ordered InP₀.₈₇₅As₀.₁₂₅ (space group No. 8) | PET-OMAD-S (machine-learned potential) | lowest optical phonon at the zone centre (negative if imaginary): 38.66 cm⁻¹
AlGa₂N₃ (space group No. 119) | GGA-PBEsol | hole mass (harmonic mean over directions): 0.481 m_e
Li₂Be₂SiS (space group No. 99) | LDA (remark: doubtful) | elastic constant C11: 155.1 GPa | elastic constant C12: -1.56 GPa | elastic constant C13: 26.01 GPa | elastic constant C33: 103.4 GPa | elastic constant C44: -8.36 GPa
CuOsCa₂O₆ (space group No. 225), lattice fixed to that of LiOsCa₂O₆ | GGA-PBE (remark: doubtful) | density of states within about 0.2 eV of the Fermi level: 0.620 states/eV per atom | spin polarisation near the Fermi level: 55.53 % | largest spin moment on one atom: 1.184 μB
HfTa2Fe (space group P4/mmm) | WC | calculated band gap: 0.00 eV
cubic CaVO3 (space group Pm-3m), at 9 GPa | GGA-PBE | density of states within about 0.2 eV of the Fermi level: 0.302 states/eV per atom | spin polarisation near the Fermi level: 13.92 %
Ge₂SbGaS₅ (space group No. 156) | PET-OMat-S (machine-learned potential) (remark: doubtful: it includes the strain energy of another functional's geometry) | formation energy: -0.28 eV/atom
TaWMo (space group No. 42), uniaxial strain ∥ [100]: -3% | PET-OMat-S (machine-learned potential) | volume: 16.4 Å³/atom
Ga2AlBN4 (space group Cm), at 3 GPa | rVV10 (remark: doubtful) | hole mass (harmonic mean over directions): 0.777 m_e
ordered Ba₀.₅Ca₀.₅TiO₃ (space group No. 99) | rigid-ion Morse (force field) (remark: doubtful; without LO-TO splitting) | highest zone-center phonon frequency: 764 cm-1
ordered SnS₀.₅Se₀.₅ (space group No. 31), 6 GPa | rVV10 | lowest optical phonon at the zone centre (negative if imaginary): 33.70 cm⁻¹
Hf2SnSiO8 (space group I-4m2), -3% biaxial strain in the (001) plane | LDA | volume: 11.2 Å³/atom
ordered PbZr₀.₅Ti₀.₅O₃ (space group No. 123) | HSE06 | calculated smallest direct gap: 2.883 eV
LiFe₆In₃Sb₃ (space group No. 187) | GGA-PBEsol | density of states within about 0.4 eV of the Fermi level: 0.827 states/eV per atom | spin polarisation near the Fermi level: -36.48 % | largest spin moment on one atom: 1.983 μB
TlGa₃AlP₅ (space group No. 160) | r²SCAN | hole mass (harmonic mean over directions): 0.267 m_e
WSiO₄ (space group No. 109) | GGA-PBEsol | formation energy: -2.18 eV/atom
ZnTe (space group P63mc), -0.75% uniaxial strain along [11-20] | Stillinger-Weber (force field) | energy relative to the unstrained cell: 0.271 meV/atom | uniaxial stress, positive in tension: -0.407 GPa
Ni₂WSb (space group No. 225) | PET-OMat-S (machine-learned potential) | formation energy: 0.40 eV/atom
BaZrPI (space group No. 160), (101̄0) plane strained biaxially by -2.4%, remaining dimensions unchanged | GGA-PBEsol | mean distance to the nearest neighbour: 2.793 Å | shortest distance from I to its first shell of neighbours: 3.046 Å | longest distance from I to its first shell of neighbours: 3.092 Å
TiMo₇ (space group No. 229) | GGA-PBEsol | density: 9.788 g/cm³ | mean distance to the nearest neighbour: 2.706 Å | lattice constant a: 6.250 Å | mean distance from the Ti site to its 8 nearest neighbours: 2.706 Å
ordered MnCd₀.₅Zn₀.₅O₂ (space group No. 123) | GGA-PBE (remark: not the ground state) | density of states within about 0.2 eV of the Fermi level: 0.137 states/eV per atom | spin polarisation near the Fermi level: 78.92 % | largest spin moment on one atom: 4.472 μB
CeH₃O₃ (space group No. 176) | HSEsol | largest spin moment on one atom: 0.979 μB
WHfSi₂ (space group No. 26) | MACE-MPA-0 (machine-learned potential) (remark: doubtful: it relaxed to a cell whose proportions differ from the given one's by over 8%) | shear modulus (Hill average): 52.27 GPa | Young's modulus (Hill average): 141.2 GPa | Poisson's ratio (Hill average): 0.351 | longitudinal speed of sound in a polycrystal: 4.485 km/s | transverse speed of sound in a polycrystal: 2.149 km/s | elastic Debye temperature: 289.5 K
Ga₄Al₂P₃As₃ (space group No. 6) | PET-OMat-S (machine-learned potential) | bulk modulus: 69 GPa
Cu₃Sn (space group No. 59), 9 GPa | GGA-PBE | longest distance from Sn to its first shell of neighbours: 2.729 Å | change in volume: -6.801 %
ScTlSe2 (space group R-3m), -2.4% uniaxial strain along [0001] | GGA-PBE | calculated band gap: 0.26 eV
ordered W₀.₂₅Mo₀.₇₅Te₂ (space group No. 25), ε_biax = +0.8% in the (010) plane | HSE06@PBE | calculated band gap: 1.08 eV
ordered ZnS₀.₅Se₀.₅ (space group No. 156) | RPBE | volume: 22.7 Å³/atom
ordered LuIn₀.₅Ga₀.₅Se₃ (space group No. 187) | MACE-MPA-0+D3(BJ) (machine-learned potential) | lowest optical phonon at the zone centre (negative if imaginary): -91.84 cm⁻¹
ReSeTe (space group P3m1) | PBE+D3(BJ) | volume: 21.2 Å³/atom
ferroelectric orthorhombic zirconia, ε_biax = -2% in the (001) plane | CHGNet 0.3.0 (machine-learned potential) | volume: 11.5 Å³/atom; vs measured: unstrained ZrO2 (Pca21): volume = 11.28 Å³/atom (diffraction)
tungsten disulfide, 2D sheet, +2% in-plane biaxial strain | r²SCAN | energy relative to the unstrained cell: 13.30 meV/atom | mean in-plane stress, positive in tension: 3.575 N/m